DFT results

Q: What does MACE-MPA-0 (machine-learned potential) give for 27H-SiC (under biaxial strain of +1% in the (0001) plane)?
A: The elastic strain energy is 3.738 meV/atom and the mean biaxial stress (tension positive) is 5.590 GPa.

Task: estimate the GGA-PBEsol result for NbSn2 (space group No. 140).
Answer: volume per atom 21.9 Å^3/atom
Experimentally, NbSn2 (Fddd) has a volume of 22.12 Å³/atom (diffraction).

Task: estimate the DFT-LDA result for ZrHg2Sb (space group No. 119) (under biaxial strain of -1.6% in the (001) plane).
Answer: mean density of states in a window of roughly ±0.2 eV centred on EF 0.454 states/eV per atom, average vF 4.750 10⁵ m/s, elastic strain energy 5.875 meV/atom and mean biaxial stress (tension positive) -3.089 GPa

Q: What does r²SCAN give for Ge3Si2C (space group No. 8)?
A: The shortest bond length from Ge to its first coordination sphere is 2.018 Å and the largest Ge–ligand distance in the first coordination shell is 2.442 Å.

Q: What does MACE-MPA-0 (machine-learned potential) give for AgIn3N2Se2 (space group No. 115)?
A: The shear modulus (VRH average) is 22.14 GPa, the Young's modulus (Voigt–Reuss–Hill average) is 60.27 GPa, the C11 is 113.5 GPa, the C12 is 34.29 GPa, the C13 is 62.55 GPa and the C33 is 109.5 GPa.

Task: estimate the PET-OMat-S (machine-learned potential) result for Ti4AlC2N3 (space group No. 160).
Answer: C44 165.0 GPa, Voigt-Reuss-Hill Poisson ratio ν_VRH 0.225, longitudinal acoustic velocity (polycrystalline average) 9.834 km s⁻¹, polycrystalline transverse sound velocity 5.856 km s⁻¹ and Debye temperature from elastic constants 906.4 K

Task: estimate the DFT-LDA result for CoPtRh3Al3 (space group P4mm) (remark: doubtful).
Answer: mean density of states in a window of roughly ±0.2 eV centred on EF 0.749 states/eV per atom

Task: estimate the r²SCAN result for Mn3Pt (space group No. 223) (remark: not the ground state).
Answer: net magnetic moment μ 1.83 Bohr magnetons per atom

Q: What does HSE give for TiCr2S6 (space group No. 12) ([010] axis strained uniaxially by +0.75%)?
A: The mean density of states in a window of roughly ±0.2 eV centred on EF is 0.311 states/eV per atom, the spin polarization around the Fermi energy is 37.64 % and the maximum atom-resolved spin moment is 2.816 μB.

Q: What does SevenNet-l3i5 (machine-learned potential) give for HfZrSn2As2 (space group No. 119)?
A: The volume per atom is 21.1 Å^3/atom.

Task: estimate the r²SCAN+D3(BJ) result for C4H4N8O2 (space group P21/c) (at 6 GPa).
Answer: lowest zone-center optical phonon frequency (negative if imaginary) 78.89 1/cm

Q: What does MACE-MPA-0 (machine-learned potential) give for Ca2NiCd3Ga4 (space group No. 115)?
A: The bulk elastic modulus is 46 GPa.